Simulation summary

Formula; Space group; Case; measured; Method; Remark; Result
Ga₄TeSeS₂; -; neutral S-on-Se antisite (SSe) in a sheet, supercell size: 32 atoms; -; DFT (PBEsol); doubtful; electron affinity (EA) 4.11 eV
Sc3SiN; -; (100) film, about 9 Å thick (on the ordered crystal's own axes); -; hybrid DFT (HSE06); -; calculated band-gap energy 0.00 eV
BaAgBiS₃; P2₁/m; -; -; hybrid DFT (HSE06); -; calculated minimum direct band gap 1.882 eV
Hf₄S₂Se₅Te; P3m1; neutral Se-on-S antisite (SeS) (site 2 of 2), supercell size: 48 atoms; -; MS0; -; density of states N(E) averaged over approximately E_F ± 0.4 eV 0.141 states/eV per atom
CsKScInO4; P-1; -; -; DFT (r2SCAN); -; volume 15.6 Å³ per atom
Pd4Ag3; -; (101) film, about 8 Å thick ({771} on the underlying cubic axes), with Zn for the outermost Ag; -; hybrid DFT (HSE06); -; density of states N(E) averaged over approximately E_F ± 0.2 eV 0.409 states/eV per atom
Sc2Cu4Ni2Ge; C2/m; -; -; DFT (r2SCAN); -; "mass per unit volume 7.090 g/cm^3; mean nearest-neighbor separation 2.416 Å; a-axis lattice constant 8.609 Å; cell parameter along the b axis 5.082 Å; unit cell dimension c 5.794 Å; ∠(a, c) of the conventional cell 99.21 °"
Al₇P₄Sb₂As; P1; -; -; DFT (PBEsol); -; volume 23.0 Å³ per atom
Ir₄Rh (110); I4/m; d_slab = 12.8 Å; -; DFT (r2SCAN); -; electron work function 5.06 eV
MgYPd₂; P4/mmm; Ag substitutional on Mg (AgMg), site fraction 1/8; -; DFT (PBEsol); -; substitutional energy 0.69 eV
IrCo (101̄1); P3̄m1; d_slab = 8.8 Å; -; HISS; -; "density of states N(E) averaged over approximately E_F ± 0.2 eV 0.353 states/eV per atom; spin polarization near the Fermi level 23.48 %; largest local magnetic moment (spin contribution) 2.277 Bohr magnetons"
lead hafnate; R3̄; -; PbHfO3 (perovskite, Pbam): band gap = 3.4 eV (optical measurement); rev-vdW-DF2; -; calculated minimum direct band gap 3.579 eV
ZrCu₄Zn; F4̄3m; neutral Zn vacancy (VZn), 24-site supercell, all Δμ = 0 relative to the elemental phases; -; DFT (r2SCAN); -; energy of formation 1.95 eV
Ti₂AlSn; P4/mmm; neutral Al self-interstitial (Alᵢ), supercell size: 32 atoms; -; r²SCAN+rVV10; -; density of states N(E) averaged over approximately E_F ± 0.4 eV 0.663 states/eV per atom
AcZnAsO; P4/nmm; (100) surface, 8.3 Å film; -; rSCAN; -; calculated band-gap energy 1.41 eV
antifluorite Mg2Ge; Fm-3m; Hf substituting for Mg, 1 in 16; -; hybrid DFT (HSE06); doubtful: it includes the strain energy of another functional's geometry; substitutional energy 1.10 eV
In₃P₂Sb; Cmc2₁; -; -; HISS+SOC; -; "calculated minimum direct band gap 0.841 eV; orientationally averaged effective hole mass (harmonic average) 0.157 m₀"
Rb2IrO2F4; C2/m; (110) surface, 10.3 Å film; -; hybrid DFT (HSE06); -; E_vac − E_VBM 5.36 eV
SnGe₄S₂Te₃ (112̄0); R3m; d_slab = 8.1 Å; -; hybrid DFT (HSE06); -; E_vac − E_VBM 5.12 eV
FrNa₂AsS₄ (100); I4̄2m; d_slab = 10.8 Å; -; SCAN+rVV10; -; E_vac − E_VBM 5.68 eV
Ca₂Ge₃O₈ (110); C2/m; d_slab = 10.3 Å; -; HISS; doubtful: it includes the strain energy of another functional's geometry; γ_surf 0.95 J/m2
GaAlO₃; Cm; N substitutional on O (NO) (site 1 of 9), site fraction 1/27; -; DFT (r2SCAN); -; "a-axis lattice constant 15.97 Å; cell parameter along the b axis 3.075 Å; unit cell dimension c 6.138 Å; average of the 3 shortest interatomic distances from the doping site 1.809 Å; change in cell volume per atom 0.528 %"
MgPdGa (101̄0); P6̄2m; d_slab = 21.3 Å; -; HSEsol; doubtful: it includes the strain energy of another functional's geometry; γ_surf 1.20 J/m2
In4GaBAs6; P1; Si substituting for B, 1 in 4; -; DFT (r2SCAN); -; "a-axis lattice constant 4.139 Å; cell parameter along the b axis 8.209 Å; unit cell dimension c 9.338 Å; average of the 4 shortest interatomic distances from the doping site 2.509 Å; change in cell volume per atom 1.387 %"